First-principles data

Task: estimate the PBE result for monoclinic La2MgSiS6 (P2_1/c).
Answer: volume 21.2 Å³/atom

Q: What does r²SCAN+rVV10 give for cubic CdSe (cadmium(II) selenide) (Fm-3m)?
A: The bulk modulus is 74 GPa, the shear modulus is 36 GPa and the Young's modulus is 92 GPa.
In the lab, it shows a bulk modulus of 74 GPa (6-coordinate, high-pressure phase). In the lab, CdSe (P63mc) shows a shear modulus of 15.3 GPa and a Young's modulus of 42 GPa.

Task: estimate the r²SCAN+rVV10 result for tetragonal Li9Mn2P4H (I4/m).
Answer: formation energy -0.65 eV/atom

Task: estimate the r2SCAN result for tetragonal magnesium iron beryllium hydride MgFeBeH6 (I-4).
Answer: density 2.74 g/cm³, energy above competing phases 123 meV/atom and cohesive energy 2.76 eV/atom

Q: What does r2SCAN give for orthorhombic uranium vanadium nitride UVN3 (Pnma)?
A: The magnetic moment is 0.40 μB/atom.

Q: What does r2SCAN give for cubic cesium potassium scandium bromide Cs2KScBr6 (Fm-3m)?
A: The magnetic moment is 0.00 μB/atom.

Q: What does PBE give for orthorhombic scandium titanium copper silicide ScTi2Cu2Si3 (Cmcm)?
A: The magnetic moment is 0.00 μB/atom.

Task: estimate the HSEsol result for tetragonal Cs2AgBiBr6 (CABB) (P4/mmm).
Answer: calculated least direct gap 0.81 eV, calculated band gap with spin-orbit coupling 0.34 eV, density 4.96 g/cm³ and energy above competing phases 32 meV/atom
Measurements on Cs2AgBiBr6 (Fm-3m) find a smallest direct gap of 2.5 eV (film, optical absorption). Measurements on Cs2AgBiBr6 (double perovskite, Fm-3m) find a band gap of 2.19 eV.